Computed values

S1 Se1 W1 [P-3m1], two-dimensional (2D) nanosheet, 2L | LDA | E_vac − E_CBM 3.7 eV
Cl2 Li1 Na1 [P4/mmm] | PBEsol | mean high-frequency relative permittivity 2.764 | static refractive index n(0) averaged over directions 1.663 | extraordinary minus ordinary refractive index 0.000
β-GaSe, two-dimensional (2D) nanosheet, 2L | PBE+D3(BJ) | cleavage energy 0.3 J/m^2
As2 Ta1 [C2/m] | PBEsol (remark: doubtful: it includes the strain energy of another functional's geometry) | enthalpy of formation -0.5 eV per atom
Hg3 Li1 (0001) [P63/mmc], slab thickness = 9.6 Å | r²SCAN+D3(BJ) (remark: doubtful) | N(E) within ~0.2 eV of E_F 0.380 states/eV per atom
GaInAsSb [R3m], (11-20) surface, 4.3 Å film | PBEsol | computed minimum direct band gap 1.461 eV
TiFe [Pm-3m] | WC (remark: doubtful: it includes the strain energy of another functional's geometry) | enthalpy of formation -0.5 eV per atom [lab value: formation enthalpy = -45 kJ/mol (at 298 K, by solution calorimetry)]
Ba1 S2 (010) [C2/c], slab thickness = 7.2 Å | HSE06@PBE | E_vac − E_CBM 2.0 eV